Computed values

[HSE06 hybrid DFT] tetragonal strontium titanate (101) in I4/mcm, tetragonal, outermost layer a half-occupied layer of SrO3, subsurface Ti, SrO3 and Ti, from the bulk band edges: VBM depth below vacuum = 6.9 eV [experimental value: SrTiO3 (cubic perovskite, Pm-3m): ionisation energy = 7.5 eV ((001) face, photoelectron spectroscopy)]
[HSE06 hybrid DFT] C12H12Cl4Cu2N6 in C2/c, (001) surface, ending in H over CH, H (out of CuH), C (out of C2H), C, Cl, N, C, CH (out of C2H), Cu (out of CuH), C and NH2Cl, from the bulk band edges: VBM depth below vacuum = 5.9 eV
[r²SCAN+rVV10] C10H12MnN2O6 (110) in C2/c, monoclinic, outermost layer H (out of NH2), subsurface H (out of CH), H (out of OH), C (out of C2H), C, H, H, CH (out of C2H), O (out of OH), C (out of CH), NH (out of NH2) and CO, from the bulk band edges: VBM depth below vacuum = 4.1 eV
[r2SCAN meta-GGA] Pb2UTeO8 (100) in P2_1/c, monoclinic, outermost layer a half-occupied layer of Pb, subsurface 2 O, from the bulk band edges: VBM depth below vacuum = 5.4 eV